crystal	symmetry	method	remark	K_0 [GPa]	expt.
tetragonal CaMn₂Si₂N	I4/mmm, #139	DFT-PBEsol	not the ground state	143	-
orthorhombic Sr₂InSi	Amm2, #38	DFT-HSE06	-	37	-
orthorhombic ordered Sn₀.₄Si₀.₅Ge₀.₁	Imm2, #44	DFT-PBEsol	-	64	-
rhombohedral ordered Sn₀.₈Ge₀.₂Te	R3̄m, #166	MACE-MPA-0 (machine-learned potential)	-	39	Sn0.8Ge0.2Te (alloy, Fm-3m): bulk modulus 36.89 GPa (diamond-anvil synchrotron X-ray diffraction at room temperature)
orthorhombic SrCaMgPSb	Cmc2₁, #36	DFT-HSE06	-	43	-
trigonal Cd₂Ga₂S₅	P3̄m1, #164	DFT (LDA)	-	55	-
orthorhombic Sc₄PdAu₃Ag₄	Imm2, #44	DFT-PBEsol	-	121	-
monoclinic SbAsSSe₂	C2/m, #12	PET-OMat-S+D3(BJ) (machine-learned potential)	-	37	-
La2NSeF	C2/m	DFT-PBEsol	-	63	-
tetragonal ZrTi₂W	P4/mmm, #123	PET-OMat-S (machine-learned potential)	-	109	-
TiNb2N3	Cm	DFT-PBEsol	-	315	-
rhombohedral CoNi₂Cu₃Sn₆	R3̄, #148	MACE-MPA-0 (machine-learned potential)	-	88	-
CaHfGa	P4/nmm	DFT-HSE06	-	51	-
tetragonal Li₂MgZnSb₂	P4̄m2, #115	DFT-PBEsol	-	43	-
orthorhombic Ta₃Au	Cmmm, #65	PET-OMAD-S (machine-learned potential)	-	190	-
tetragonal Cs₂PoI₆	I4/m, #87	DFT-PBEsol	-	11	-
cubic HfMnIrRh	F4̄3m, #216	DFT-HSE06	-	200	-
hexagonal Ta₃WN₄	P6̄m2, #187	DFT-PBEsol	-	372	-
rhombohedral NbRu₃Si₄	R3, #146	MACE-MPA-0 (machine-learned potential)	-	212	-
monoclinic In₂GaBi₃	Cm, #8	DFT-PBEsol	-	50	-
orthorhombic Li₂ZnBr₂Cl₂	Cmm2, #35	SG4	-	14	-
triclinic Ag₄Sn₂Se₃STe₂	P1, #1	DFT-PBEsol	-	50	-
trigonal YZr₂N₃	P3̄m1, #164	vdW-DF2	-	195	-
cubic MgYPt₂	Fm3̄m, #225	DFT (LDA)	-	131	-